Computed values

SCAN+rVV10 predicts that tetragonal PoAlGaS4 [I-4] has an enthalpy of formation of -0.76 eV atom⁻¹.
DFT-HSE06 gives CaPtCu2 [R3m] (on the lattice of CaNiCu2) a calculated band gap Eg of 0.00 eV.
r2SCAN+D3(BJ) gives monoclinic In3AlS6 [Cm] (external pressure of 2 GPa) an atomic volume of 21.4 A^3/atom.
DFT-PBEsol gives monoclinic AgHg2GaSeS3 [Cm] an enthalpy of formation of -0.35 eV atom⁻¹.
SCAN predicts that Heusler YAu2In has an atomic volume of 20.6 A^3/atom. In the lab, YAu2In (Fm-3m) shows a volume of 20.47 Å³/atom (diffraction).
DFT-HSE06 predicts that orthorhombic LaPt2Ag2 [Fmmm] has an atomic volume of 21.0 A^3/atom.
TM predicts that orthorhombic Zr2RuSi2 [Immm] (+1% uniaxial deformation along [001]) has an average DOS within approximately ±0.2 eV of the Fermi level of 0.554 states/eV per atom, a total energy per atom referenced to zero strain of 1.475 meV/atom and a uniaxial tensile stress (negative in compression) of 2.896 GPa.
DFT-PBEsol predicts that Na2LaScTe4 [P2/m] (remark: doubtful) has an εs of 18.8.
r2SCAN+D3(BJ) predicts that Ti3S2Se4 [P-3m1] has an average DOS within approximately ±0.2 eV of the Fermi level of 0.201 states/eV per atom.
DFT-PBEsol gives monoclinic NaPS2 [Cc] a speed of sound (shear waves, polycrystal) of 1.887 km/s and an elastic-constant Debye temperature TD of 223.1 K.
DFT-r2SCAN gives monoclinic MgCd2HgS4 [Pm] (-2.4% uniaxial deformation along [001]) an atomic volume of 24.7 A^3/atom.
DFT-PBEsol gives tetragonal Ba4Mn4Sn3Ge [I4mm] (remark: not the ground state) a total magnetic moment per atom of 1.29 Bohr magnetons per atom.
DFT-r2SCAN predicts that rhombohedral CsAcTeSe [R3m] (+1% uniaxial deformation along [11-20]) has an atomic volume of 43.0 A^3/atom.
DFT (LDA) predicts that In4SeS3 [Cm] (-0.5% biaxial strain in the (100) plane) has a total energy per atom referenced to zero strain of 0.380 meV/atom and a mean in-plane normal stress in the tension-positive convention of -0.471 GPa.
PBEsol+SOC predicts that Fe3Rh4Ge [P4/mmm] (at 8 GPa) has a total magnetic moment per atom of 1.47 Bohr magnetons per atom.
rVV10 gives monoclinic Th3Te3H3IBr2 [Cm] a Hill shear modulus of 18.05 GPa, an E_Hill of 45.50 GPa and a Poisson's ratio (Hill) of 0.261.
HISS predicts that tetragonal perovskite SrHfO3 (+4.5% biaxial strain parallel to (100), zero out-of-plane strain) has a calculated min. direct gap of 6.063 eV. When SrHfO3 (Pnma) is measured, the band gap is 6.1 eV (film, spectroscopic ellipsometry).
AM05 gives tetragonal CsKHgO2 [I4mm] (remark: doubtful) a directional harmonic mean hole mass ⟨1/mh*⟩⁻¹ of 1.676 m0.
PET-MAD-S 1.6 (machine-learned potential) gives BaPtH2 [R-3m] an enthalpy of formation of -0.68 eV atom⁻¹.
DFT-PBEsol predicts that tetragonal Ga2NAs [P-4m2] (+4.5% shear deformation between [110] and [001]) (remark: without LO-TO splitting) has a highest optical phonon frequency at Γ of 510 cm⁻¹.
DFT-HSE06 gives rhombohedral Ga2Al2BP5 [R3m] an atomic volume of 18.7 A^3/atom.
DFT-HSE06 gives orthorhombic NbWMo2Si8 [Pmmm] a calculated band gap Eg of 0.00 eV.
DFT-PBEsol predicts that hexagonal ZrTiN2 [P-6m2] (remark: without LO-TO splitting) has a highest optical phonon frequency at Γ of 679 cm⁻¹.
N12 gives GaAl3AsSb3 [Amm2] a lowest q = 0 optical phonon frequency ν_opt (minus sign if imaginary) of 49.35 cm⁻¹.
r2SCANh gives Ba4SeTe3 [Pmmm] (-2.4% biaxial strain in the (001) plane) a calculated band gap Eg of 2.36 eV.
MS2 predicts that hexagonal TiVAlN [P-6m2] has an average DOS within approximately ±0.2 eV of the Fermi level of 0.629 states/eV per atom.
DFT-HSE06 gives K2Te [Fm-3m] (+4.5% uniaxial strain along [001], other dimensions held) a calculated band gap Eg of 2.76 eV.
DFT-PBEsol predicts that tetragonal Y2ZrP3 [I4/mmm] has an atomic volume of 20.4 A^3/atom.
DFT (LDA) predicts that Ag2CdSiSSe3 [Cm] has a calculated min. direct gap of 0.361 eV.
r2SCAN+rVV10 gives trigonal NbMoSe2Te2 [P3m1] a spin polarization near the Fermi level of -49.24 % and a largest on-site spin moment of 0.552 μB.
DFT-HSE06 predicts that Zn2InHgAl2 [P4mm] (remark: doubtful: it includes the strain energy of another functional's geometry) has a ΔE_mix vs. P4/nmm ZnInAl and P4/nmm ZnHgAl of 0.237 meV/atom.
PET-MAD-S 1.6 (machine-learned potential) gives monoclinic KTlCu4Nb2S8 [Pm] (remark: without LO-TO splitting) a highest optical phonon frequency at Γ of 436 cm⁻¹.